Simulation summary

According to PBEsol, ZrMoN2 (space group P-3m1) (at 5 GPa) has a length of lattice vector a of 2.916 angstrom, a unit-cell parameter c of 5.785 angstrom, a ρ of 8.389 g/cm3, an average nearest-neighbor distance ⟨dNN⟩ of 2.194 angstrom, a d_min(N–first shell) of 2.167 angstrom and a longest N–X distance (X = first-shell neighbor) of 2.274 angstrom.
At the r2SCAN level, TiHf2CN2 (space group Imm2) (on the lattice of Hf2ZrCN2) shows a near-Fermi-level density of states (DOS, window half-width ≈ 0.2 eV) of 0.334 states/eV per atom.
According to SevenNet-0 (machine-learned potential), Pb2Hg2SeTe3 (space group Cm) (-1.2% uniaxial strain along [010]) has a strain energy of 0.295 meV per atom and a longitudinal stress in uniaxial tension (+) or compression (−) of -0.223 GPa.
At the LDA level, GaN (space group P63/mmc) shows a calculated lowest direct bandgap of 1.710 eV. Experimentally, GaN (wurtzite, P63mc) has a band gap of 3.5 eV.
According to LAK, AlGaTi2 (space group Pmmm) (+2% biaxial strain in the (001) plane, other dimensions held) has a calculated energy gap of 0.00 eV.
At the SevenNet-l3i5 (machine-learned potential) level, AlInCdO4 (space group R3m) shows a Hill-averaged shear modulus GH of 39.39 GPa, a VRH Young's modulus of 108.7 GPa, a C11 of 202.6 GPa, a C12 of 111.0 GPa, a C13 of 117.1 GPa and a C33 of 276.7 GPa.
At the PBE level, Nb3SnPb2O9 (space group P4/mmm) shows a near-Fermi-level density of states (DOS, window half-width ≈ 0.4 eV) of 0.367 states/eV per atom.
According to r2SCAN+rVV10, VMoSe4 (space group P-6m2) has a net magnetization of 0.17 μB per atom.